First-principles data

Task: estimate the r²SCAN result for Nd2Rh2Pd4B [P4/mmm, tetragonal].
Answer: energy of formation -0.76 eV/atom

Q: What does r2SCAN0 give for Ba2LaTaO6 [C2/m, monoclinic] (remark: without LO-TO splitting)?
A: The top optical phonon is 815 cm-1.

Task: estimate the r²SCAN result for silicon (Si).
Answer: volume 20.2 Å³/atom
In the lab, it shows a volume of 20.02 Å³/atom (diffraction).

Task: estimate the r²SCAN result for Zr32C31 [Pm-3m, cubic].
Answer: mean ε2 of the transitions between bands from 800 to 2500 nm 26.4, mean absorption of a small sphere in water from 700 to 1350 nm 6.2 μm² per μm³ and mean absorption of a small sphere in water from 400 to 700 nm 15.5 μm² per μm³

Q: What does r²SCAN give for ordered ZnTe0.25S0.75(11-20) [R3m, rhombohedral]?
A: The surface energy is 0.31 J/m2.

Task: estimate the r2SCAN+rVV10 result for scandium disilicate (Sc2Si2O7) [P21/c, monoclinic].
Answer: net moment 0.00 μB/atom

Q: What does r²SCAN give for Ni2In3(01-12) [P-3m1, trigonal] (nonmagnetic calculation)?
A: The work function is 4.56 eV.

Q: What does r²SCAN give for Ca3SbN [Pm-3m, cubic]?
A: The lattice thermal conductivity along a at 300 K by the Boltzmann equation in r2SCAN is 6.62 W/(m K), the lattice thermal conductivity along b at 300 K by the Boltzmann equation in r2SCAN is 6.62 W/(m K), the lattice thermal conductivity along c at 300 K by the Boltzmann equation in r2SCAN is 6.62 W/(m K), the free path beyond which half of the heat is carried at 300 K by the Boltzmann equation in r2SCAN is 12.4 nm, the mean lattice thermal conductivity with one isotope of each element at 300 K by the Boltzmann equation in r2SCAN is 6.72 W/(m K) and the share of the heat-carrying phonons' scattering that is by four-phonon collisions at 300 K by the Boltzmann equation in r2SCAN is 12.1 %.